skutterudite Os4EuSb12, under uniaxial strain of +2% in the [111] direction
functional: DFT-PBE
largest local magnetic moment (spin contribution): 6.807 μB
energy relative to the unstrained structure: 3.094 meV per atom
uniaxial stress (tension positive): 2.058 GPa

PtZrS2Se2, two-dimensional structure, in-plane εxx = εyy = +0.75%
functional: DFT-r2SCAN
remark: doubtful
electron affinity χ: 4.93 eV

VZn2Al (space group P4/mmm), -1% biaxial strain in the (100) plane
functional: DFT-PBEsol
D(E) averaged from about 0.2 eV below to about 0.2 eV above EF: 0.326 states/eV per atom
average vF: 4.504 10⁵ m/s
energy relative to the unstrained structure: 2.810 meV per atom
average in-plane stress (σxx + σyy)/2 (tensile > 0): -2.792 GPa

InGa2AlO6 (space group R3), -0.5% biaxial strain in the (0001) plane
functional: DFT-PBE
energy relative to the unstrained structure: 0.812 meV per atom
average in-plane stress (σxx + σyy)/2 (tensile > 0): -2.165 GPa

Li2BiNbO6 (space group R3)
functional: MACE-MPA-0 (machine-learned potential)
min. optical phonon freq. at Γ (imag. as negative): 101.5 1/cm

NiIrPt2Si4 (space group #6), under uniaxial strain of +3% in the [001] direction
functional: PET-MAD-S 1.6 (machine-learned potential)
V/N: 14.3 A^3/atom

Pb4SSe3 (space group #74)
functional: GFN1-xTB (tight binding)
remark: doubtful: the cells may differ in a second way, such as a distortion that only some of them made, so their differences needn't come from the stated change
V/N: 25.3 A^3/atom

manganese sulfide (MnS) (space group #36)
functional: MACE-MPA-0+D3(BJ) (machine-learned potential)
V/N: 20.9 A^3/atom
expt.: MnS (F-43m): volume = 21.95 Å³/atom (diffraction)